At the DFT (PBEsol) level, TaNb₂Se (space group P4/nmm) shows a shear modulus μ of 44 GPa and a Young's modulus (Y) of 112 GPa.

According to Eliashberg theory (on r²SCAN's linear response, with PBEsol's spin-orbit correction), Pt₂GaGe₃ (space group P4̄m2) (spin-orbit: if heavy) has a coherence length ξ of the defect-free superconductor from r2SCAN, with any correction for spin-orbit interaction of 4299 nm and a λ × mean-squared phonon energy from r2SCAN (SOC correction included, if any) of 92 meV².

At the DFT (r2SCAN) level, Li₃YAs₂ (space group P3̄m1) shows a formation energy of -1.16 eV per atom.

According to hybrid DFT (HSE06), InTaO3F2 (space group Pmma) has a volume of 13.7 Å3/atom.

According to isotropic Eliashberg theory in r²SCAN, NiRuBe2 (space group Fm-3m) (spin-orbit: if heavy) has an isotropic Eliashberg T_c (r2SCAN, SOC-corrected where applicable) of 1.3 K.

At the vdW-DF-cx level, HfNb₂Te₉ (space group P2₁/m) shows a volume of 27.0 Å3/atom.

At the r²SCAN+rVV10 level, the (010) surface of KSbSeS (space group Cc) shows an IP of 5.02 eV.

According to G0W0@r²SCAN, CdScTe (space group P4/nmm) (start: r²SCAN) has a hot-electron lifetime at 2 eV (G0W0) of 1.9 fs, a G0W0 electron inelastic scattering length at 2 eV of 0.5 nm, a G0W0 quasiparticle lifetime of holes 2 eV below the Fermi level of 7.2 fs, an inelastic scattering length of holes at 2 eV in the G0W0 approximation of 3.5 nm and a G0W0 electron inelastic scattering length at 5 eV of 0.5 nm.

According to DFT (PBEsol), Sr₂Cu₃Zn₈Al₆ (space group R3̄m) has an incompressibility of 84 GPa.

At the DFT (r2SCAN) level, MgSiF₆ (space group R3̄) (temperature: 300) shows a c-axis lattice thermal conductivity at room temperature from the Boltzmann transport equation with r2SCAN of 9.39 W/(m K).

According to DFT (r2SCAN), the (010) surface of FeSb2 (space group Pnnm) has a surface energy γ of 0.81 J m⁻².

At the DFT (r2SCAN) level, KBa₁₁Ru₃OsH₂₄O₃F (space group Pm) shows an incompressibility of 53 GPa.

According to AMSET without the carriers' screening of phonons (r²SCAN's bands fitted to HSE06's, with spin-orbit coupling), Ga₅Sb₄P (space group I4̄) (temperature: 900, bands: hse06, carriers: holes, doping: 19) has a p-type carrier mobility at 900 K computed with AMSET of 147 cm² V⁻¹ s⁻¹, a hole drift mobility along the second-best axis at T = 900 K from AMSET of 150 cm² V⁻¹ s⁻¹, a polar optical phonon (POP) fraction of intrinsic hole scattering at 900 K of 77 %, an inverse hole lifetime due to polar phonons in the impurity-free crystal at 900 K of 22.5 per ps, a hole drift mobility μ computed using AMSET at a carrier density of 10¹⁹ cm⁻³ and 900 K of 106 cm² V⁻¹ s⁻¹ and an AMSET-predicted p-type electrical conductivity at a carrier density of 10¹⁹ cm⁻³ and T = 900 K of 170 S/cm.

According to DFT (r2SCAN), K₂Rh₂Zn₄As₅ (space group I4/mmm) has a magnetic moment per atom of 0.00 μB/atom.

At the hybrid DFT (HSE06) level, PbPo (space group P63/mmc) shows a theoretical energy gap of 0.00 eV.

According to DFT (r2SCAN), CaNiCo2O6 (space group Cm) has an incompressibility of 133 GPa.

According to G0W0@r²SCAN, CdPdO₃ (space group R3̄) (start: r²SCAN, carriers: electrons) has a smallest principal electron effective mass (G₀W₀) of 1.30 m0, a G₀W₀ conduction-band effective mass in the heavy-mass direction of 1.97 m0, an assured DOS mass m_d* for electrons from G₀W₀ of 5.60 m0, a G0W0 Fermi surface complexity factor for electrons of 6.1 and an assured electron complexity factor (G0W0) of 6.1.

Measurements on MgTa2O6 (P42/mnm) find an optical gap of 4.28 eV (at an unstated temperature, from the absorption edge in transmission, on a single crystal). According to DD-r²SCANH with spin-orbit coupling, MgTa2O6 (space group P42/mnm) has a theoretical energy gap of 5.20 eV.

At the PBEsol+U, on the structure from r²SCAN level, Ga₄NbO₈ (space group C2/m) shows an electronic dielectric constant of 4.47.

At the r²SCAN, from the optical spectrum level, LiB₄ (space group Immm) shows an intraband plasma frequency of 8.37 eV.

At the r²SCAN+rVV10 level, K₂Sb₄S₇ (space group C2/c) shows a volumetric mass density of 3.75 g/cm3, an energy above the convex hull of competing phases of -5 meV per atom and a cohesive energy of the solid of 3.33 eV per atom.

According to DFT (r2SCAN), MgZnO₂ (space group R3̄m) (temperature: 300, grain: 20) has a c-axis lattice thermal conductivity at room temperature from the Boltzmann transport equation with r2SCAN of 10.03 W/(m K).

According to DFT (r2SCAN), Pd₂Cu₃ (space group I4/mmm) has a shear modulus μ of 45 GPa and a Young's modulus (Y) of 125 GPa.

According to DFT (r2SCAN), Ra₆ThO₈ (space group Fm3̄m) has a volume of 24.0 Å3/atom.